Q: What does r²SCAN+D3(BJ)-ATM+SOC give for a Sb substitutional on Ge in hexagonal Zr5Ge3 in P6_3/mcm, hexagonal (site fraction 1/12) (remark: doubtful: it includes the strain energy of another functional's geometry)?
A: The substitution energy is 0.34 eV.

Task: estimate the optB88-vdW result for S substituting for Se (site 1 of 2) in Sc3SbSe2 in C2/c (1 in 12).
Answer: density of states within about 0.4 eV of the Fermi energy 0.545 states/eV per atom

Task: estimate the v2-sregTM result for hexagonal La3NiAl3Ge2 in P-62m, hexagonal.
Answer: density of states within about 0.4 eV of the Fermi energy 0.505 states/eV per atom

Task: estimate the r²SCAN result for a (100)-oriented orthorhombic Sr2PbGe2 surface in Cmmm, orthorhombic (film thickness 8.1 Å).
Answer: density of states within about 0.2 eV of the Fermi energy 0.680 states/eV per atom

Q: What does MS1 give for neutral antisite Ga on the Ni sublattice (site 2 of 3) in tetragonal La2Ni4InGa3 in P-4m2, tetragonal (30-atom supercell, referenced to the pure elements) (remark: doubtful: it includes the strain energy of another functional's geometry)?
A: The energy of formation is -0.20 eV.

Q: What does EAM (force field) give for a (110)-oriented tetragonal PtPd4Cu4 surface in I4/mmm, tetragonal (film thickness 11.4 Å)?
A: The γ_surf is 1.60 J/m^2.

Task: estimate the GGA-PBEsol result for orthorhombic Nb2Sn3 in Cmce, orthorhombic.
Answer: heat of formation -0.19 eV atom⁻¹

Task: estimate the HSE result for a neutral Bi-on-Sr antisite in Sr2Bi2O2Te3 in C2/m (27-atom cell).
Answer: theoretical largest energy gap near the Fermi level 1.195 eV and theoretical HOMO-LUMO energy gap ΔEHL 0.000 eV

Q: What does HSE give for a neutral In monovacancy (site 4 of 4) in trigonal In4N3P in P3m1, trigonal (32-atom supercell, referenced to the pure elements) (remark: doubtful: it includes the strain energy of another functional's geometry)?
A: The energy of formation is 5.43 eV.

Task: estimate the r²SCAN+D3(BJ) result for a (010)-oriented monoclinic Ca3Zn2Ge4 surface in C2/m, monoclinic (film thickness 4.2 Å).
Answer: γ_surf 1.11 J/m^2

Task: estimate the GGA-PBEsol result for monoclinic Sc3Sb2Te in C2/c, monoclinic.
Answer: density of states within about 0.4 eV of the Fermi energy 0.432 states/eV per atom

Q: What does SOGGA give for A15 Nb3Ge?
A: The density of states within about 0.4 eV of the Fermi energy is 1.079 states/eV per atom.

Task: estimate the rVV10 result for Te substituting for S (site 2 of 4) in Zr2TiSnS8 in P2/m (1 in 16).
Answer: substitution energy 1.38 eV

Task: estimate the GGA-PBEsol result for an In substitutional on Cd in hexagonal ThCd2 in P6/mmm, hexagonal (doped with 4.17% indium).
Answer: density of states within about 0.4 eV of the Fermi energy 0.694 states/eV per atom

Task: estimate the LDA result for Zr2Cu2GeSiP2 in P-4m2.
Answer: density of states within about 0.4 eV of the Fermi energy 0.172 states/eV per atom

Task: estimate the GGA-PBEsol result for a neutral As vacancy in Ba2MnZn2As2O2 in I4/mmm (36-atom cell).
Answer: density of states within about 0.4 eV of the Fermi energy 0.199 states/eV per atom, net spin magnetization integrated over the cell 17.68 Bohr magnetons and highest spin magnetic moment among all atomic sites 3.997 Bohr magnetons

Task: estimate the r²SCAN result for a (010)-oriented orthorhombic FePd6Au5 surface in Cmmm, orthorhombic (film thickness 6.0 Å) (remark: doubtful).
Answer: density of states within about 0.2 eV of the Fermi energy 0.523 states/eV per atom

Task: estimate the HSE result for rhombohedral CdSn3Se4 in R-3m, rhombohedral.
Answer: theoretical HOMO-LUMO energy gap ΔEHL 0.155 eV

Task: estimate the r²SCAN result for Au substituting for Ga in wurtzite GaN in P63mc (25% Au).
Answer: cell length a 3.200 Å, cell parameter along the c axis 5.480 Å, mean distance between the dopant and its 4 nearest neighbours 2.143 Å and relative variation of the volume per atom 6.838 %

Q: What does SG4 give for a neutral Rh monovacancy (site 3 of 3) in tetragonal La2Rh4InSn3 in P-4m2, tetragonal (periodic cell with 30 atoms)?
A: The density of states within about 0.4 eV of the Fermi energy is 0.727 states/eV per atom.

Task: estimate the vdW-DF3-opt1 result for trigonal AsS2 in P-3m1, trigonal.
Answer: average volume per atom 19.7 A^3/atom

Task: estimate the SG4 result for HfAg3 in P4/nmm (remark: doubtful: it includes the strain energy of another functional's geometry).
Answer: heat of formation -0.03 eV atom⁻¹

Task: estimate the EV93 result for the (010) surface of Ba2Cu2BiS5 in C2/m (6.0 Å film).
Answer: WF 3.65 eV

Task: estimate the GGA-PBEsol result for the (010) surface of TlCdBr3 in Pnma (4.1 Å film).
Answer: electron affinity 3.06 eV

Q: What does optB88-vdW give for a (110)-oriented full-Heusler TiRu2Si surface (film thickness 18.9 Å) (remark: doubtful: it includes the strain energy of another functional's geometry)?
A: The γ_surf is 2.57 J/m^2.

Task: estimate the HSE result for a neutral Al-on-As antisite (site 6 of 8) in Ga5Al3As8 in R3m (48-atom cell).
Answer: theoretical largest energy gap near the Fermi level 0.511 eV and theoretical HOMO-LUMO energy gap ΔEHL 0.000 eV

Q: What does GGA-PBEsol give for orthorhombic Ni10Ag2ZnSb3 in Pmm2, orthorhombic (well-separated dopants)?
A: The density of states within about 0.4 eV of the Fermi energy is 0.724 states/eV per atom and the E_int of the pair (< 0 for attraction) is -0.620 eV.

Q: What does r²SCAN+rVV10 give for a Cr substitutional on vanadium in cubic HfVF6 in Fm-3m, cubic (site fraction 1/4)?
A: The substitution energy is 1.56 eV.

Q: What does SG4 give for a (10-10)-oriented hexagonal La6InSn2 surface in P-62m, hexagonal (film thickness 22.6 Å)?
A: The density of states within about 0.2 eV of the Fermi energy is 1.504 states/eV per atom.

Q: What does LDA give for a Si substitutional on Ge (9-fold site) in hexagonal LaRh6Ge4 in P-6m2, hexagonal (doped with 25% silicon)?
A: The density of states within about 0.4 eV of the Fermi energy is 0.398 states/eV per atom.

Q: What does r²SCAN+rVV10 give for a sheet of Pt3SeS5 in Cm (1 layer) (remark: doubtful)?
A: The electron affinity is 4.39 eV.

Task: estimate the r²SCANh result for AgGaSe2 in Pna21.
Answer: theoretical band gap Eg 1.52 eV
As measured, AgGaSe2 (Pna21) has a band gap of 1.83 eV (nanostructure, UV-vis absorption edge extrapolation).